First-principles data

DFT-HSE06 gives monoclinic PbGaF7 (P21) a calculated E_g^dir of 3.57 eV.
When CuPS3 (P42/mnm) is measured, the band gap is 2.2 eV (298 K, UV-vis diffuse reflectance). DFT-HSE06 predicts that CuPS3 (P42/mnm) has a calculated E_g^dir of 2.52 eV, a mass density of 2.87 g/cc and a ΔE vs. competing phases of -7 meV per atom.